Crystal & Space group & Case & Method & Calculated band gap [eV] & experimental value \\
\hline
AlAs$_2$B & R3m, #160 & (11$\bar{2}$0) face, 7.4 Å film & hybrid DFT (HSE06) & 1.39 & - \\
PbGe3 & P3m1 & (11-20) surface, 6.3 Å film & DFT (r2SCAN) & 0.00 & - \\
MnNbP2 & P-3m1 & (10-10) surface, 5.7 Å film & DFT (PBE) & 0.00 & - \\
MgO$_2$Zn & P3m1, #156 & (11$\bar{2}$0) face, 9.9 Å film & HSE06@PBE & 3.75 & Mg0.5Zn0.5O (alloy): band gap = 4.5 eV (film, metastable solid solution) \\
Sb$_2$SeTe$_2$ & Pm, #6 & 2D sheet, 2 layers & HSE06@PBE & 0.59 & bulk Sb2SeTe2 (alloy, R-3m): band gap = 0.24 eV (300 K, infrared transmission) \\
GeSe2 & I-42d & (110) surface, 10.7 Å film & hybrid DFT (HSE06) & 2.34 & bulk GeSe2 (amorphous): optical gap = 2.2 eV (optical absorption) \\
PdNiGe2 & Pmc21 & (010) surface, 18.0 Å film & optB88-vdW & 0.00 & - \\
Ta2MoCo9 & R-3m & (0001) surface, 12.3 Å film & DFT (PBEsol) & 0.00 & - \\
K$_2$O$_7$Pb$_2$Si$_2$ & P$\bar{3}$, #147 & (10$\bar{1}$0) face, 14.9 Å film & DFT (r2SCAN) & 3.49 & - \\
Ta3CN2 & Amm2 & (010) surface, 18.4 Å film & RPBE & 0.00 & - \\
GeO$_4$Si & C2, #5 & (100) face, 4.2 Å film & HSE06@PBE & 6.05 & - \\
wurtzite indium monoantimonide & P6$_3$mc, #186 & (11$\bar{2}$0) face, 4.7 Å film & DFT (PBEsol) & 1.38 & bulk InSb (zincblende, F-43m): band gap = 0.17 eV (300 K) \\
CdCuS$_2$ & P3m1, #156 & (11$\bar{2}$0) face, 3.8 Å film & DFT (PBEsol) & 0.00 & - \\
Mg$_2$N$_2$Sr & P$\bar{3}$m1, #164 & (11$\bar{2}$0) face, 3.6 Å film & PBE+D3(BJ) & 0.68 & - \\
monoclinic ordered In$_{0.75}$Ga$_{0.25}$Te$_{0.5}$Se$_{0.25}$S$_{0.25}$ & Cm, no. 8 & - & HSE06@PBE & 0.93 & - \\
MoS$_3$Se$_3$W$_2$ & - & 2D sheet & hybrid DFT (HSE06) & 2.18 & - \\
HfGeO4 & I41/a & (001) surface, 8.0 Å film & DFT (PBE) & 3.47 & - \\
A-lanthanum sesquioxide & - & - & HSE06@PBE & 5.72 & band gap = 5.5 eV \\
calcium titanium trioxide & Imma, #74 & - & DFT (r2SCAN) & 2.64 & CaTiO3 (Pnma): band gap = 3.6 eV (approximate) \\
HfN$_8$Si$_3$Zr$_2$ & Pm, #6 & - & r2SCAN+D3(BJ) & 2.39 & - \\
GeSeSn$_2$Te$_2$ & P3m1, #156 & (11$\bar{2}$0) face, 8.5 Å film & HSE06@PBE & 0.89 & - \\
BiKZn & P4/nmm, #129 & (100) face, 4.7 Å film & DFT-LDA & 0.00 & - \\
Cd$_4$S$_4$SeZn & Cm, #8 & - & HSE06@PBE & 1.94 & - \\
InGa5P3As3 & P31m & - & DFT (r2SCAN) & 0.99 & - \\